Within SevenNet-l3i5 (machine-learned potential), Sr2ZrSnO6 (Pmm2) is found to have a Voigt–Reuss–Hill shear modulus of 63.61 GPa, an E_VRH of 164.8 GPa, a ν_VRH of 0.295, a polycrystalline P-wave velocity of 6.279 km/s, a polycrystalline transverse sound velocity of 3.384 km/s and a Debye temperature (elastic) of 462.5 K.
Within PBEsol, altaite (lead telluride) is found to have a Voigt–Reuss–Hill shear modulus of 27.66 GPa, an E_VRH of 68.94 GPa, an elastic constant C11 of 127.5 GPa, an elastic constant C12 of 4.07 GPa and an elastic constant C44 of 15.07 GPa. In experiments on PbTe (Fm-3m), the shear modulus is 22 GPa (cubic, polycrystal, 293 K), the Young's modulus is 58 GPa, the C11 is 107 GPa (rocksalt), the C12 is 7.7 GPa (altaite, 298 K) and the C44 is 14.89 GPa (10 K, measured by Houston et al.).
ScN (Fm-3m) (on the lattice of InN) was studied in MACE-MPA-0 (machine-learned potential), where its Voigt–Reuss–Hill shear modulus equals 125.5 GPa, its E_VRH equals 287.4 GPa, its elastic constant C11 equals 245.2 GPa, its elastic constant C12 equals 79.60 GPa, its elastic constant C44 equals 166.0 GPa and its ν_VRH equals 0.145.
rock-salt lead selenide (Fm-3m) was studied in r²SCAN, where its Voigt–Reuss–Hill shear modulus equals 29.58 GPa, its E_VRH equals 74.53 GPa, its elastic constant C11 equals 128.4 GPa, its elastic constant C12 equals 13.41 GPa and its elastic constant C44 equals 18.30 GPa. In experiments on PbSe (Fm-3m), the shear modulus is 26.2 GPa (isotropic average of measured elastic constants), the Young's modulus is 64.8 GPa, the C11 is 123.7 GPa (300 K), the C12 is 19.3 GPa (rock salt, 298 K) and the C44 is 16 GPa (cubic).
Within GFN1-xTB (tight binding), SiSn (Imm2) is found to have a Voigt–Reuss–Hill shear modulus of 18.58 GPa, an E_VRH of 50.69 GPa, a ν_VRH of 0.364, a theoretical Vickers hardness (H_v, empirical model) of 2.805 GPa, a polycrystalline P-wave velocity of 4.519 km/s and a polycrystalline transverse sound velocity of 2.089 km/s.
W2MoO9 (Cmmm) was studied in PBE, where its Voigt–Reuss–Hill shear modulus equals 109.1 GPa and its E_VRH equals 269.9 GPa.
SnGeO4 (I41/a) was studied in r²SCAN, where its Voigt–Reuss–Hill shear modulus equals 61.34 GPa, its E_VRH equals 166.7 GPa, its elastic constant C11 equals 403.9 GPa, its elastic constant C12 equals 185.9 GPa and its elastic constant C13 equals 126.5 GPa.
Within GFN1-xTB (tight binding), SnSi5 (P3m1) is found to have a Voigt–Reuss–Hill shear modulus of 36.26 GPa, an E_VRH of 93.88 GPa, an elastic constant C11 of 127.2 GPa, an elastic constant C12 of 50.32 GPa, an elastic constant C13 of 44.81 GPa and an elastic constant C33 of 152.9 GPa.
Within GFN1-xTB (tight binding), SnCSi14 (P-42m) is found to have a Voigt–Reuss–Hill shear modulus of 46.99 GPa, an E_VRH of 120.9 GPa, an elastic constant C11 of 140.3 GPa, an elastic constant C12 of 71.01 GPa, an elastic constant C13 of 72.15 GPa and an elastic constant C33 of 137.1 GPa.
Hg2SSe (P-4m2) was studied in AM05, where its Voigt–Reuss–Hill shear modulus equals 11.47 GPa, its E_VRH equals 32.49 GPa, its elastic constant C33 equals 74.01 GPa, its elastic constant C44 equals 19.38 GPa, its polycrystalline transverse sound velocity equals 1.200 km/s and its Debye temperature (elastic) equals 135.6 K.
Within MACE-MPA-0+D3(BJ) (machine-learned potential), Ga2TeSe (P-3m1) is found to have a Voigt–Reuss–Hill shear modulus of 19.19 GPa, an E_VRH of 47.96 GPa, an elastic constant C11 of 71.11 GPa, an elastic constant C12 of 21.24 GPa, an elastic constant C13 of 14.78 GPa and an elastic constant C33 of 49.51 GPa.
GaAs (gallium arsenide) (P63/mmc) was studied in GFN1-xTB (tight binding), where its Voigt–Reuss–Hill shear modulus equals 15.54 GPa, its E_VRH equals 43.20 GPa, its ΔE relative to the ZB phase equals 256.0 meV per atom, its ν_VRH equals 0.390, its polycrystalline P-wave velocity equals 3.765 km/s and its polycrystalline transverse sound velocity equals 1.601 km/s. Measurements on GaAs (F-43m) find a shear modulus of 46.6 GPa, a Poisson's ratio of 0.244 (isotropic average of measured elastic constants), a longitudinal speed of sound of 5.09 km/s (298 K) and a transverse speed of sound of 3.35 km/s (300 K). Measurements on GaAs (zincblende, F-43m) find a Young's modulus of 120 GPa.
IrNi2GeSi2 (Pm) was studied in PET-OMat-S (machine-learned potential), where its Voigt–Reuss–Hill shear modulus equals 69.53 GPa, its E_VRH equals 183.9 GPa, its ν_VRH equals 0.323, its polycrystalline P-wave velocity equals 5.343 km/s, its polycrystalline transverse sound velocity equals 2.734 km/s and its Debye temperature (elastic) equals 387.4 K.
Within MACE-MPA-0 (machine-learned potential), CaLaAlO4 (I4mm) is found to have a Voigt–Reuss–Hill shear modulus of 87.93 GPa, an E_VRH of 222.7 GPa, an elastic constant C11 of 260.1 GPa, an elastic constant C12 of 88.46 GPa, an elastic constant C13 of 124.2 GPa and an elastic constant C33 of 236.6 GPa.
Na3As (sodium arsenide) (P63/mmc) (constrained to the Na3Sb lattice) was studied in PBEsol, where its Voigt–Reuss–Hill shear modulus equals 6.09 GPa, its E_VRH equals 15.54 GPa, its elastic constant C11 equals 19.67 GPa, its elastic constant C12 equals 12.82 GPa, its elastic constant C13 equals 1.54 GPa and its elastic constant C33 equals 32.78 GPa.
RhCo (Imma) was studied in MACE-MPA-0 (machine-learned potential), where its Voigt–Reuss–Hill shear modulus equals 118.9 GPa, its E_VRH equals 302.7 GPa, its frequency of the highest optical mode at Γ in the computed cell equals 244.4 cm⁻¹, its relative energy vs. R-3m ordering equals -4.580 meV per atom, its ν_VRH equals 0.273 and its polycrystalline P-wave velocity equals 6.052 km/s.
Within PET-OMAD-S (machine-learned potential), K6Cl5Br (Cmmm) is found to have a Voigt–Reuss–Hill shear modulus of 10.69 GPa and an E_VRH of 27.33 GPa.
V2MnCoBi2 (R3m) (constrained to the V2MnCoSb2 lattice) was studied in PBE, where its Voigt–Reuss–Hill shear modulus equals 39.87 GPa, its E_VRH equals 111.6 GPa, its elastic constant C11 equals 234.4 GPa, its elastic constant C12 equals 154.8 GPa and its elastic constant C13 equals 165.9 GPa.
AgPt2YO4 (I4/mmm) was studied in MACE-MPA-0 (machine-learned potential), where its Voigt–Reuss–Hill shear modulus equals 42.65 GPa, its E_VRH equals 118.1 GPa, its elastic constant C11 equals 190.5 GPa, its elastic constant C12 equals 169.5 GPa, its elastic constant C13 equals 93.67 GPa and its elastic constant C33 equals 497.0 GPa.
Within rev-vdW-DF2, h-boron nitride (at p = 2 GPa) is found to have a Voigt–Reuss–Hill shear modulus of 100.5 GPa, an E_VRH of 248.3 GPa, an elastic constant C11 of 931.3 GPa, an elastic constant C12 of 217.1 GPa and an elastic constant C13 of -2.01 GPa. Measurements on BN (P63/mmc) at ambient pressure find a C12 of 169 GPa (single crystal, 300 K). Measurements on BN (cubic (c-BN), F-43m) at ambient pressure find a shear modulus of 405 GPa. Measurements on BN (h-BN, P63/mmc) at ambient pressure find a Young's modulus of 84 GPa (ceramic, 298 K). Measurements on BN (hexagonal layered, P63/mmc) at ambient pressure find a C11 of 811 GPa (inelastic x-ray scattering).
cubic lead zirconate was studied in PBE, where its Voigt–Reuss–Hill shear modulus equals 76.44 GPa, its E_VRH equals 196.7 GPa, its elastic constant C11 equals 287.8 GPa, its elastic constant C12 equals 86.90 GPa and its elastic constant C44 equals 63.60 GPa. As measured, PbZrO3 (Pm-3m) has a C11 of 180.3 GPa (cubic perovskite, single crystal, paraelectric phase, softened close to the antiferroelectric transition temperature, Brillouin light scattering) and a C44 of 62.6 GPa (cubic perovskite, single crystal, paraelectric phase, close to the antiferroelectric transition temperature, Brillouin light scattering).
In2Al2P3Sb (Pm) was studied in PBEsol, where its Voigt–Reuss–Hill shear modulus equals 31.32 GPa, its E_VRH equals 80.83 GPa, its ν_VRH equals 0.290, its theoretical Vickers hardness (H_v, empirical model) equals 4.729 GPa, its polycrystalline P-wave velocity equals 5.048 km/s and its polycrystalline transverse sound velocity equals 2.744 km/s.
Within PET-OMat-S (machine-learned potential), HfGeSi (F222) is found to have a Voigt–Reuss–Hill shear modulus of 84.11 GPa and an E_VRH of 205.7 GPa.
Sn2Cd4Se3Te3 (Cm) was studied in MACE-MPA-0 (machine-learned potential), where its Voigt–Reuss–Hill shear modulus equals 12.33 GPa and its E_VRH equals 32.20 GPa.